Simulation summary

vacancy-ordered double perovskite cesium hexachlorostannate by PBE0@PBE → computed E_gap 4.75 eV [experiment: band gap = 3.9 eV (vacancy-ordered double perovskite)]
CoNi(11-20) surface (P-6m2, #187), 8.6 Å thick by LDA → electronic DOS in a window of about ±0.2 eV centered on the Fermi energy 1.474 states/eV per atom, degree of spin polarisation around EF -71.69 %, maximum local spin moment 1.852 μB
wurtzite aluminum phosphide(10-10) surface (P63mc, #186), 10.0 Å thick by PBE+D3(BJ) → computed E_gap 1.83 eV [experiment: bulk AlP (F-43m): band gap = 2.5 eV (4 K, excitonic edge of the indirect gap)]
MgZn3O4 (P3m1), La substituting for Mg, 1 in 4 by WC (remark: doubtful: it includes the strain energy of another functional's geometry) → ΔE_sub 0.45 eV